According to PBEsol, Pb2MgSe3 [P-3m1, No. 164] (remark: without LO-TO splitting) has a top zone-centre optical mode of 226 cm^-1.
At the HSE06 level, Mo2Cr3Fe [R-3m] (+3% uniaxial strain along [11-20], other dimensions held) (remark: without LO-TO splitting) shows a top zone-centre optical mode of 339 cm^-1.
At the MACE-MPA-0 (machine-learned potential) level, Ti2BiNaO6 [Imm2, No. 44] (remark: without LO-TO splitting) shows a top zone-centre optical mode of 790 cm^-1.
According to EAM (force field), Cu4Ti3 [I4/mmm, No. 139] (+2% equibiaxial strain in (001), other strain components zero) (remark: doubtful: it relaxed to a cell whose proportions differ from the given one's by over 8%; without LO-TO splitting) has a top zone-centre optical mode of 255 cm^-1.
According to r²SCAN, AgScS2 [P3m1, No. 156] (remark: without LO-TO splitting) has a top zone-centre optical mode of 357 cm^-1.
At the r²SCAN level, CsSrBiBr6 [P312] (-1.6% biaxial strain in the (11-20) plane) (remark: without LO-TO splitting) shows a top zone-centre optical mode of 159 cm^-1.
According to BEEF-vdW, Ti3Ge [I4/mmm, No. 139] (remark: without LO-TO splitting) has a top zone-centre optical mode of 290 cm^-1.
At the r2SCAN+rVV10 level, ordered Ti0.5Hf0.5S1.5Se0.5 [P3m1, No. 156] (remark: without LO-TO splitting) shows a top zone-centre optical mode of 350 cm^-1.
According to r²SCAN, SrAl2O4 [C2] (+1.5% biaxial strain in the (010) plane) (remark: without LO-TO splitting) has a top zone-centre optical mode of 913 cm^-1.
At the HSE06 level, wurtzite CdO [P63mc, No. 186] (remark: without LO-TO splitting) shows a top zone-centre optical mode of 456 cm^-1. In experiments on CdO (rocksalt, Fm-3m), the highest zone-centre phonon is 262 cm⁻¹ (infrared measurements).
At the rVV10 level, GaSb3Se3Te3 [Pm, No. 6] (in the InSb3Se3Te3 lattice) (remark: without LO-TO splitting) shows a top zone-centre optical mode of 188 cm^-1.
At the SevenNet-l3i5 (machine-learned potential) level, Y2Sm3Mg [P4/mmm, No. 123] (remark: without LO-TO splitting) shows a top zone-centre optical mode of 167 cm^-1.
At the r²SCAN level, Hf3TaO [Pm-3m] (+4.5% uniaxial strain along [110]) (remark: without LO-TO splitting) shows a top zone-centre optical mode of 526 cm^-1.
At the HSE06 level, Ca2RhNiGe2 [P-4m2] (remark: without LO-TO splitting) shows a top zone-centre optical mode of 238 cm^-1.
At the PBEsol level, MgCa2AsSb [Cmc21, No. 36] (remark: without LO-TO splitting) shows a top zone-centre optical mode of 279 cm^-1.
According to r²SCAN, NbAuAl [P-6m2] (on the lattice of HfAuAl) (remark: without LO-TO splitting) has a top zone-centre optical mode of 317 cm^-1.
According to PBEsol, AlGaNP [R3m, No. 160] (+1% equibiaxial strain in (0001)) (remark: without LO-TO splitting) has a top zone-centre optical mode of 665 cm^-1.
According to PBEsol, AlNi [P6/mmm, No. 191] (remark: without LO-TO splitting) has a top zone-centre optical mode of 399 cm^-1.
At the r²SCAN level, ordered AlP0.4Sb0.6 [Imm2, No. 44] (remark: without LO-TO splitting) shows a top zone-centre optical mode of 423 cm^-1.
According to r²SCAN, WO3 [P21/c, No. 14] ([001]–[010] shear strain: +3.6%) (remark: without LO-TO splitting) has a top zone-centre optical mode of 1071 cm^-1.
According to r²SCAN, Bi2ScInO [P4/mmm] (remark: without LO-TO splitting) has a top zone-centre optical mode of 487 cm^-1.
According to r²SCAN, In3GaN2As2 [Cm] (remark: without LO-TO splitting) has a top zone-centre optical mode of 539 cm^-1.
At the rev-vdW-DF2 level, PtS2Cl2 [C2/m, No. 12] (+2.4% strain applied along the [010] axis) (remark: without LO-TO splitting) shows a top zone-centre optical mode of 431 cm^-1.
At the r²SCAN level, LaBa2SbO6 [Fm-3m, No. 225] (remark: without LO-TO splitting) shows a top zone-centre optical mode of 756 cm^-1.